Be2Cd2Se3Te (space group P3m1) by PBEsol → density 5.322 g/cm^3, average distance from each atom to its closest neighbor 2.384 angstrom, lattice constant a 4.021 angstrom, unit cell dimension c 13.54 angstrom, average Be-site bond length (4 nearest neighbors) 2.380 angstrom
InZr2C MAX phase by PBEsol → density 7.158 g/cm^3, average distance from each atom to its closest neighbor 2.501 angstrom, lattice constant a 3.331 angstrom, unit cell dimension c 14.93 angstrom, average Zr-site bond length (3 nearest neighbors) 2.283 angstrom [experimental value: density 7.1 g/cm³, a = 3.349 Å (powder, X-ray diffraction)]
WTiSi4 (space group F222) by LDA → density 7.123 g/cm^3, average distance from each atom to its closest neighbor 2.491 angstrom, lattice constant a 4.630 angstrom, lattice parameter b 8.168 angstrom, unit cell dimension c 8.483 angstrom, average W-site bond length (10 nearest neighbors) 2.637 angstrom
MgZnZr4O10 (space group Amm2) by PBE → density 4.614 g/cm^3, average distance from each atom to its closest neighbor 2.034 angstrom, lattice constant a 10.61 angstrom, lattice parameter b 3.995 angstrom, unit cell dimension c 10.44 angstrom, average Zr-site bond length (6 nearest neighbors) 2.118 angstrom
PbZnSSe (space group R3m) by PBEsol → density 7.262 g/cm^3, average distance from each atom to its closest neighbor 2.662 angstrom, lattice constant a 3.888 angstrom, unit cell dimension c 20.10 angstrom, average Zn-site bond length (6 nearest neighbors) 2.644 angstrom
Ag6O2ClI (space group P4/mmm) by PBE → density 7.228 g/cm^3, average distance from each atom to its closest neighbor 2.459 angstrom, lattice constant a 4.614 angstrom, unit cell dimension c 9.080 angstrom, average Ag-site bond length (2 nearest neighbors) 2.299 angstrom
In2AuLiSe4 (space group I-4) by PBEsol → density 5.904 g/cm^3, average distance from each atom to its closest neighbor 2.550 angstrom, lattice constant a 5.984 angstrom, unit cell dimension c 11.77 angstrom, average Au-site bond length (4 nearest neighbors) 2.582 angstrom
CaF2 (space group Fm-3m), +0.75% uniaxial strain along [110] by r²SCAN → density 3.192 g/cm^3, average distance from each atom to its closest neighbor 2.357 angstrom, min. Ca–1NN distance 2.357 angstrom, distance from calcium to the furthest atom in its first coordination sphere 2.369 angstrom, average strain perpendicular to the loading direction -0.227 % [experimental value: unstrained CaF2 (cubic, Fm-3m): density 3.18 g/cm³ (293 K)]
Zn2SeTe (space group P-6m2) by PBE → density 6.405 g/cm^3, average distance from each atom to its closest neighbor 2.764 angstrom, lattice constant a 3.930 angstrom, unit cell dimension c 6.538 angstrom, average Zn-site bond length (8 nearest neighbors) 2.916 angstrom
CdHgSTe (space group P3m1) by PBEsol → density 6.638 g/cm^3, average distance from each atom to its closest neighbor 2.600 angstrom, lattice constant a 4.368 angstrom, unit cell dimension c 7.157 angstrom, Cd-site bond distance averaged over the first neighbor shell 2.509 angstrom
LuGe2TaO6 (space group P4/mmm) by PBEsol → density 7.306 g/cm^3, average distance from each atom to its closest neighbor 2.131 angstrom, lattice constant a 4.075 angstrom, unit cell dimension c 8.175 angstrom, average Lu-site bond length (6 nearest neighbors) 2.072 angstrom
AlInO3 (space group P63/mmc) by PBE → density 5.609 g/cm^3, average distance from each atom to its closest neighbor 1.958 angstrom, lattice constant a 3.285 angstrom, unit cell dimension c 12.02 angstrom, average Al-site bond length (5 nearest neighbors) 1.898 angstrom
NbK3O8 (space group I-42m) by r²SCAN → density 3.119 g/cm^3, average distance from each atom to its closest neighbor 1.831 angstrom, lattice constant a 6.815 angstrom, unit cell dimension c 7.752 angstrom, K-site bond distance averaged over the first neighbor shell 2.916 angstrom [experimental value: a = 6.79, c = 7.88 Å (K3CrO8 type)]
rock-salt LuBi (space group Fm-3m) by PBEsol → density 11.05 g/cm^3, average distance from each atom to its closest neighbor 3.067 angstrom, lattice constant a 6.134 angstrom, average Lu-site bond length (6 nearest neighbors) 3.067 angstrom [experimental value: a = 6.14 Å (polycrystal, X-ray diffraction)]
SnGa2CdO6 (space group P-3m1) by r2SCAN+D3(BJ) → density 6.421 g/cm^3, average distance from each atom to its closest neighbor 1.957 angstrom, lattice constant a 3.227 angstrom, unit cell dimension c 13.38 angstrom, average Ga-site bond length (4 nearest neighbors) 1.902 angstrom
AgNO2 (space group Imm2) by PBEsol → density 4.799 g/cm^3, average distance from each atom to its closest neighbor 1.488 angstrom, unit cell dimension c 4.988 angstrom [experimental value: density 4.453 g/cm³, a = 3.528, b = 6.172, c = 5.181 Å (diffraction, on the paper's own axes)]
In6ClBr5 (space group C2/m) by r²SCAN → density 5.068 g/cm^3, average distance from each atom to its closest neighbor 3.370 angstrom, lattice constant a 11.19 angstrom, lattice parameter b 7.894 angstrom, unit cell dimension c 8.793 angstrom, conventional unit cell angle β 108.6 °
GaScO3 (space group R3m) by PBEsol → density 4.670 g/cm^3, average distance from each atom to its closest neighbor 2.025 angstrom, lattice constant a 3.300 angstrom, unit cell dimension c 18.40 angstrom, average Sc-site bond length (5 nearest neighbors) 2.000 angstrom
Zr3HfS8 (space group Amm2) by r²SCAN → density 4.743 g/cm^3, average distance from each atom to its closest neighbor 2.532 angstrom, lattice constant a 4.407 angstrom, lattice parameter b 8.770 angstrom, unit cell dimension c 12.84 angstrom, average S-site bond length (2 nearest neighbors) 2.535 angstrom
Co2As (space group P4/nmm) by PBEsol → density 9.011 g/cm^3, average distance from each atom to its closest neighbor 2.270 angstrom, lattice constant a 3.508 angstrom, unit cell dimension c 5.773 angstrom, Co-site bond distance averaged over the first neighbor shell 2.521 angstrom [experimental value: Co2As (phase not stated): density 8.28 g/cm³]
CuTe (space group Fm-3m) by PBEsol → density 8.082 g/cm^3, average distance from each atom to its closest neighbor 2.698 angstrom, lattice constant a 5.396 angstrom, average Te-site bond length (6 nearest neighbors) 2.698 angstrom [experimental value: CuTe (orthorhombic, Pmmn): density 7.09 g/cm³ (298 K)]
GaInPAs (space group C2), ordered variant in C2 by PBE → density 4.819 g/cm^3, average distance from each atom to its closest neighbor 2.480 angstrom, lattice constant a 8.273 angstrom, lattice parameter b 11.68 angstrom, unit cell dimension c 8.284 angstrom, conventional unit cell angle β 90.03 °
Mo3N2 (space group R3m) by PBE → density 9.267 g/cm^3, average distance from each atom to its closest neighbor 2.160 angstrom, lattice constant a 2.901 angstrom, unit cell dimension c 23.29 angstrom, Mo-site bond distance averaged over the first neighbor shell 2.165 angstrom
Hf3GeO8 (space group P-4m2) by PBEsol → density 9.491 g/cm^3, average distance from each atom to its closest neighbor 2.012 angstrom, lattice constant a 3.511 angstrom, unit cell dimension c 10.45 angstrom, average Ge-site bond length (4 nearest neighbors) 1.971 angstrom
SrPbSn (space group P63/mmc) by PBEsol → density 6.839 g/cm^3, average distance from each atom to its closest neighbor 3.119 angstrom, lattice constant a 4.704 angstrom, unit cell dimension c 20.95 angstrom, average Pb-site bond length (7 nearest neighbors) 3.313 angstrom
TiVSSe3 (space group P3m1) by rev-vdW-DF2 → density 5.104 g/cm^3, average distance from each atom to its closest neighbor 2.477 angstrom, lattice constant a 3.405 angstrom, unit cell dimension c 11.92 angstrom, average Ti-site bond length (6 nearest neighbors) 2.534 angstrom
RbLiTa2O6 (space group Amm2) by PBE → density 6.969 g/cm^3, average distance from each atom to its closest neighbor 2.022 angstrom, lattice constant a 7.974 angstrom, lattice parameter b 5.677 angstrom, unit cell dimension c 5.793 angstrom, average Rb-site bond length (7 nearest neighbors) 2.847 angstrom
NbTiGe2Si2 (space group F222) by r²SCAN → density 6.258 g/cm^3, average distance from each atom to its closest neighbor 2.579 angstrom, lattice constant a 4.907 angstrom, lattice parameter b 8.507 angstrom, unit cell dimension c 8.701 angstrom, average Nb-site bond length (10 nearest neighbors) 2.752 angstrom
SnPbC2 (space group P-4m2) by PBEsol → density 8.557 g/cm^3, average distance from each atom to its closest neighbor 2.206 angstrom, lattice constant a 3.634 angstrom, unit cell dimension c 5.143 angstrom, average Sn-site bond length (4 nearest neighbors) 2.185 angstrom
RuSe2 (space group P63/mmc) by PBE+D3(BJ) → density 7.307 g/cm^3, average distance from each atom to its closest neighbor 2.491 angstrom, lattice constant a 3.409 angstrom, unit cell dimension c 11.70 angstrom, minimum nearest-neighbour distance for Ru 2.491 angstrom [experimental value: RuSe2 (pyrite, Pa-3): density 8.25 g/cm³]
MoTiS4 (space group P-3m1) by PBE+D3(BJ) → density 4.245 g/cm^3, average distance from each atom to its closest neighbor 2.409 angstrom, lattice constant a 3.218 angstrom, unit cell dimension c 23.73 angstrom, average Ti-site bond length (6 nearest neighbors) 2.405 angstrom
Al4P3As (space group R3m) by PBEsol → density 2.718 g/cm^3, average distance from each atom to its closest neighbor 2.378 angstrom, lattice constant a 3.905 angstrom, unit cell dimension c 38.27 angstrom, average Al-site bond length (4 nearest neighbors) 2.392 angstrom